Computed values

K2SbNbO6 (Fm-3m) by SCAN => calculated band gap E_g 2.32 eV
tetragonal NiLu2SiS6 (P4/mmm) by r2SCAN meta-GGA => calculated band gap E_g 0.00 eV
tetragonal SrCaO2 (P4/mmm) by DFT (PBE) => calculated band gap E_g 0.92 eV
Ge2SSe, nanosheet, both in-plane lattice constants changed by +0.5% by HSE06 hybrid DFT => calculated band gap E_g 1.56 eV
orthorhombic PbIn2P2 (Cmcm), +1.6% axial strain along [100] at fixed cross-section by DFT (PBEsol) => calculated band gap E_g 0.00 eV
orthorhombic SnTiPb2O6 (Amm2) by DFT (PBE) => calculated band gap E_g 2.06 eV
orthorhombic PHF2 (P212121), -2% isotropic strain within the (001) plane by r2SCAN+D3(BJ) => calculated band gap E_g 3.24 eV
orthorhombic ZrHfO4 (Cmmm), +1.6% axial strain along [001] at fixed cross-section by HSE06@PBE => calculated band gap E_g 5.62 eV
orthorhombic SnAu6Ge (Pmm2), -2.4% isotropic strain within the (001) plane by PW91 => calculated band gap E_g 0.00 eV
Ruddlesden-Popper HfSr2O4 (I4/mmm) by DFT (PBE) => calculated band gap E_g 3.76 eV
monoclinic MnPS3 (C2/m), +0.8% isotropic strain within the (001) plane by rev-vdW-DF2 => calculated band gap E_g 0.96 eV; vs measured: unstrained MnPS3 (layered MPS3 structure, C2/m): band gap 2.94 eV (5 K, optical)
monoclinic BiMnS2Cl (C2/m), under biaxial strain of +3% in the (001) plane, other dimensions fixed by BLYP+U => calculated band gap E_g 1.49 eV
trigonal Bi5AsSe3Te3 (P3m1) by HSE06 hybrid DFT (remark: doubtful: the k-points may have missed a band edge, or a crossing of bands) => calculated band gap E_g 0.41 eV
tetragonal BeLiAs (P4/nmm) by DFT (PBEsol) => calculated band gap E_g 0.96 eV
fluorite ThO2, +1% isotropic strain within the (001) plane by r2SCANh+SOC => calculated band gap E_g 5.75 eV; vs measured: unstrained ThO2 (fluorite, Fm-3m): band gap 6.0 eV
monoclinic SnHfCl8 (P2) by HSE06 hybrid DFT => calculated band gap E_g 3.73 eV
monoclinic MnCr3Se4 (P2/m) by DFT (PBEsol) (remark: not the ground state) => calculated band gap E_g 0.00 eV
tetragonal SnGeO4 (I41md), -1.5% isotropic strain within the (001) plane by DFT (PBEsol) => calculated band gap E_g 1.14 eV
tetragonal AgMo (P4/nmm), using the ZrAg cell parameters by DFT (PBE) => calculated band gap E_g 0.00 eV
tetragonal Bi2AlGa (P-4m2) by RPBE => calculated band gap E_g 0.00 eV
orthorhombic Pd2Ti2GeSi (Pmn21), using the Ti2Ni2GeSi cell parameters by revTPSS => calculated band gap E_g 0.00 eV
hexagonal ReMoS2Se2 (P-6m2), +1% isotropic strain within the (0001) plane by r2SCAN+rVV10 => calculated band gap E_g 0.00 eV
BaNCSCl (P21/m), +3% uniaxial strain along [010] by HSE06@PBE => calculated band gap E_g 5.30 eV
hexagonal Sn3La5 (P63/mcm) by LAK => calculated band gap E_g 0.00 eV